## AlPtW2Mo3Ti in Pm, monoclinic
DFT (r2SCAN) results
average volume per atom: 15 Å³/atom

## TiGe3 in Cmcm, orthorhombic
hybrid DFT (HSE06) results
average volume per atom: 17 Å³/atom

## Ni5Co3 in Pmm2, orthorhombic
SevenNet-0 (machine-learned potential) results
average volume per atom: 11 Å³/atom

## Nb2Ta3C5 in Immm, orthorhombic, (010) plane strained biaxially by +2.25%
DFT (r2SCAN) results
average volume per atom: 12 Å³/atom

## Cu3NbTi4 in P4/mmm, tetragonal
DFT-PBEsol results
average volume per atom: 15 Å³/atom

## Pd4Co2Fe2As3P in Fmm2, orthorhombic
HSEsol results
average volume per atom: 13 Å³/atom

## D019 GaFe3 in P6_3/mmc, hexagonal
DFT-PBEsol results
average volume per atom: 12 Å³/atom
experiment: GaFe3 (Pm-3m): volume = 12.67 Å³/atom (diffraction)

## krypton (Kr) in P6_3/mmc, hexagonal
r2SCAN+rVV10 results
average volume per atom: 43 Å³/atom

## AsOF in Cc, monoclinic, under 4 GPa
HSE06+D3 results
average volume per atom: 14 Å³/atom

## ZnCdTe2 in R3m, rhombohedral, (0001) plane strained biaxially by -3%
optB88-vdW results
average volume per atom: 32 Å³/atom

## NbTaMo2As6 in Cm, monoclinic, under 6 GPa
PET-MAD-S 1.6 (machine-learned potential) results
average volume per atom: 17 Å³/atom

## AlBi2S4I in C2/m, monoclinic, (001) plane strained biaxially by -1%
PET-MAD-S 1.6 (machine-learned potential) results
average volume per atom: 26 Å³/atom

## BaCaMg4Bi4 in Cmmm
DFT (r2SCAN) results
average volume per atom: 31 Å³/atom

## orthorhombic palladium monosilicide
HISS results
average volume per atom: 14 Å³/atom
experiment: volume = 14.51 Å³/atom (diffraction)

## Ga5P4Sb in R3m, rhombohedral
DFT (r2SCAN) results
average volume per atom: 22 Å³/atom

## Ga3Al2PSb4 in R3m
MACE-MPA-0 (machine-learned potential) results
average volume per atom: 28 Å³/atom